Calculated properties

Task: estimate the PBEsol result for SnSiO4 (Cmmm, #65) (-1.6% uniaxial deformation along [100]).
Answer: energy relative to the unstrained structure 3.566 meV/atom and longitudinal stress in uniaxial tension (+) or compression (−) -6.727 GPa

Q: What does MACE-MPA-0 (machine-learned potential) give for Zn4SSeTe2 (P3m1, #156)?
A: The average volume per atom is 25.8 Å³ per atom.

Q: What does PBE give for TiMnO3 (Imma, #74) (remark: not the ground state)?
A: The largest on-site spin moment is 4.244 Bohr magnetons.
When TiMnO3 (R-3) is measured, the ordered moment is 4.55 μB (for Mn, at 4.2 K, by neutron diffraction).

Q: What does RPBE give for cristobalite-type BPO4 (I-4) (-1.5% uniaxial strain along [110])?
A: The average ε_∞ is 2.593 and the zero-frequency electronic refractive index (directional average) is 1.610.
Experimentally, unstrained BPO4 (high-cristobalite type, I-4) has a refractive index of 1.597 (at 589 nm, mean index). Experimentally, unstrained BPO4 (tetragonal I-4) has an electronic permittivity of 2.7 (single crystal, in the basal plane, 300 K, FTIR reflectivity).

Q: What does PBE give for TiWO5 (Amm2)?
A: The electronic DOS in a window of about ±0.2 eV centered on the Fermi energy is 0.078 states/eV per atom.

Task: estimate the PET-OMAD-S (machine-learned potential) result for Al2NP (P3m1, #156) (-1.2% uniaxial deformation along [1-100]) (remark: without LO-TO splitting).
Answer: highest phonon wavenumber at q = 0 (without LO–TO splitting) 650 cm^-1

Q: What does mBJ give for Sn2LaKO6 (P4/mmm, #123) (+2.4% equibiaxial strain in (001))?
A: The computed direct band gap is 2.941 eV.

Q: What does PBE+rVV10L give for a 2D sheet of Ta2SiS2?
A: The vacuum work function is 5.08 eV.